DFT results

monoclinic NiPt₂O₆ (nickel platinum oxide) (space group #15) / r2SCANh / net magnetic moment: 0.0 μB/atom
orthorhombic CsLaCuTe₃ (cesium lanthanum copper telluride) (space group #63), (011) slab / r2SCAN+rVV10 / surface energy: 0.4 J/m2
gamma-Cu₃Sn / r2SCAN meta-GGA / net magnetic moment: 0.0 μB/atom
Ti₂AlC MAX phase (space group #194) / r2SCAN meta-GGA / volume: 14 Å³/atom
N-phase sodium niobium oxide / GGA-PBEsol / bulk modulus: 115 GPa; vs experiment: NaNbO3 (Pbcm): bulk modulus 157.5 GPa (298 K)
rhombohedral Sr₄Ga₈Ge₁₅ (strontium gallium germanide) (space group #146), (01-12) slab / r2SCAN+rVV10 / surface energy: 0.9 J/m2
Al2Si4O10(O2) (space group P-1) / r2SCAN+rVV10 / volume: 12 Å³/atom
Sb2TeSe2 (space group R3m) / r2SCAN+rVV10 / volume: 29 Å³/atom; vs experiment: volume 28.79 Å³/atom (diffraction)
orthorhombic Cs₂Te₂S (space group #62) / r2SCAN+rVV10 / shear modulus: 8.9 GPa / Young's modulus: 22.3 GPa
rhombohedral ordered Ga₁.₅Al₀.₅O₃ (space group #148) / Boltzmann equation in r2SCAN / share of the lattice thermal conductivity that is tunnelling between modes at 300 K by the Boltzmann equation in r2SCAN: 5.51 % / ratio of the best direction's lattice thermal conductivity to the worst's at 300 K by the Boltzmann equation in r2SCAN: 1.29 / lattice thermal conductivity in its worst direction at 300 K by the Boltzmann equation in r2SCAN: 11.45 W/(m K) / mean width of the phonons, as a share of their frequency, at 300 K by the Boltzmann equation in r2SCAN: 1.62 % / mean lattice thermal conductivity at 300 K by the Boltzmann equation in r2SCAN: 12.54 W/(m K) / mean lattice thermal conductivity in r2SCAN at 300 K in grains of 20 nm: 4.1 W/(m K)
hexagonal Y₄AsSe₃ (10-11) surface (space group #194) / GGA-PBEsol / surface energy: 0.9 J/m2
orthorhombic CuNiVO₄ (copper nickel vanadium oxide) (space group #63) / r2SCAN meta-GGA / shear modulus: 55 GPa / Young's modulus: 148 GPa
tetragonal HfSiTe (hafnium silicon telluride) (space group #139), spin-orbit: if heavy / Ziman's formula (on r2SCAN's electron-phonon coupling, with PBEsol's spin-orbit correction) / rise of the phonon-limited resistivity with temperature at 300 K in r2SCAN, with any correction for spin-orbit coupling: 0.384 % per K
rhombohedral CaGe₃Se₄ (space group #146) / B3LYP / volume: 28 Å³/atom
tetragonal Ti₂NbWC₄ (titanium niobium tungsten carbide) (space group #119) / r2SCAN meta-GGA / bulk modulus: 311 GPa
orthorhombic VSi₂ (vanadium disilicide) (space group #22), (313) slab / r2SCAN meta-GGA / surface energy: 2.0 J/m2